Computed values

At the DFT (PBEsol) level, Ba3Sc2Cr2As2O5 (I4/mmm, #139) shows a volume of 17.2 Å³ per atom.
According to DFT (PBEsol), Ag3SiTe4 (Pmn21) has a volume of 29.3 Å³ per atom.
According to MACE-MPA-0+D3(BJ) (machine-learned potential), CdLa2MnO6 (R-3, #148) has a volume of 13.1 Å³ per atom.
At the PET-OMAD-S (machine-learned potential) level, WRu4NiAl2 (R-3m, #166) shows a volume of 13.3 Å³ per atom.
According to DFT (PBEsol), Z-phase NbCrN has a volume of 10.9 Å³ per atom. In the lab, it shows a volume of 11.36 Å³/atom (diffraction).
At the MS1 level, ZrTi2W (P4/mmm, #123) shows a volume of 18.0 Å³ per atom.
At the PET-OMat-S (machine-learned potential) level, NiAuPd3In (P-6m2) shows a volume of 16.0 Å³ per atom.
According to DFT (PBEsol), Ni5Cu2Sn (I4/mmm, #139) has a volume of 11.6 Å³ per atom.